According to PBE, CoCu [P-6m2] has a D(E) averaged from about 0.2 eV below to about 0.2 eV above EF of 0.882 states/eV per atom, an average electron speed at the Fermi level of 3.490 10⁵ m/s, a degree of spin polarisation around EF of -63.07 % and a largest atomic spin magnetic moment of 1.681 μ_B.

According to MACE-MPA-0+D3(BJ) (machine-learned potential), O6SnSr2Zr [Pmm2] has an atomic volume of 14.1 Å3/atom.

When unstrained GaSe (P63/mmc) is measured, the band gap is 1.98 eV (295 K, optical absorption). At the PBE+D3(BJ) level, beta-GaSe (-1.5% biaxial strain in the (0001) plane) shows a computed E_gap of 1.14 eV.

According to SevenNet-l3i5 (machine-learned potential), Al4P2AsSb [Pmm2] (-2% uniaxial strain along [010]) has an atomic volume of 23.4 Å3/atom.

At the LDA level, CdGe2Cl6 [P-3m1] (remark: without LO-TO splitting) shows a highest Γ-point phonon frequency of 271 1/cm.

According to PBEsol, Ge3Se2Sn2Te3 [Cm] (+3% biaxial strain in the (001) plane) has a lattice constant a of 22.63 angstrom, a b of 4.304 angstrom, a length of lattice vector c of 6.043 angstrom, a crystallographic density Dx of 5.927 g/cm^3, an average nearest-neighbour interatomic distance of 2.770 angstrom and a minimum first-shell coordination distance d_min of Sn of 2.798 angstrom.

At the optB88-vdW level, Pt3TeSe5 [Cm] (-1.6% biaxial strain in the (010) plane) shows a D(E) averaged from about 0.2 eV below to about 0.2 eV above EF of 0.260 states/eV per atom.

At the LDA level, GeS4Sb2 [R-3m] (-0.5% biaxial strain in the (0001) plane) shows a computed E_gap of 0.00 eV.